DFT results

NaCuHfSe<sub>3</sub> (#63); r2SCAN meta-GGA; volume 21.8 Å³/atom; vs experimental value: NaCuHfSe3 (Pnma): volume = 22.00 Å³/atom (diffraction)
NaInS<sub>2</sub> (#166), temperature: 300, bands: hse06, carriers: holes, doping: 19; strained cells' levels (r2SCAN, without spin-orbit coupling); holes' deformation potential 2.1 eV
Tc<sub>2</sub>BeSi<sub>2</sub> (#139); r2SCAN with the coupling to phonons; Sommerfeld coefficient γ in r2SCAN 23.13 mJ/(mol K²)
Zn<sub>2</sub>PtTe<sub>2</sub>I<sub>4</sub> (#164); r2SCAN meta-GGA; density-of-states mass of the electrons 0.94 mₑ; electron mass in the lightest direction 0.39 mₑ; electron mass in the heaviest direction 0.56 mₑ; electrons' distance to the next band at their edge 0.32 eV; density-of-states mass of the holes in r2SCAN 4.38 mₑ; hole mass in the lightest direction 0.76 mₑ
AgMgF<sub>5</sub> (#11); r2SCAN with independent particles and HSE06's gap, at 589 nm; birefringence at 589 nm, if that lies below the direct gap 0.467; refractive index at 589 nm, if that lies below the direct gap 1.71
AgNbSeS (#166); r2SCAN+rVV10; theoretical band gap 0.00 eV
SrCuZn (Pnma); r2SCAN meta-GGA; density 5.42 g/cm³; energy above competing phases 53 meV/atom; cohesive energy 2.51 eV/atom; states at Fermi level 0.50 per eV per atom
CuC<sub>4</sub>N<sub>3</sub> (#46); HSE06 hybrid DFT; theoretical least direct gap 4.09 eV